Calculated properties

Crystal  experimental value  Functional  Atomic volume [Å³ per atom]
B3 titanium carbide  TiC (Fm-3m): volume = 10.13 Å³/atom (diffraction)  PET-OMAD-S (machine-learned potential)  12.9